DFT results

Cs2MgH4 (cesium magnesium hydride) [I4/mmm] / G0W0 with the Bethe-Salpeter equation (from r²SCAN) / energy of the lowest direct exciton by G0W0 and the Bethe-Salpeter equation: 4.86 eV / calculated binding energy of the exciton that the optical gap counts: 0.57 eV
BaMg2Sb2 [I4/mmm], compare: structure / PBE / volume in PBE: 31.13 Å³ per atom / formation energy in PBE: -0.756 eV per atom [observed: BaMg2Sb2 (P-3m1): volume = 31.92 Å³/atom (diffraction)]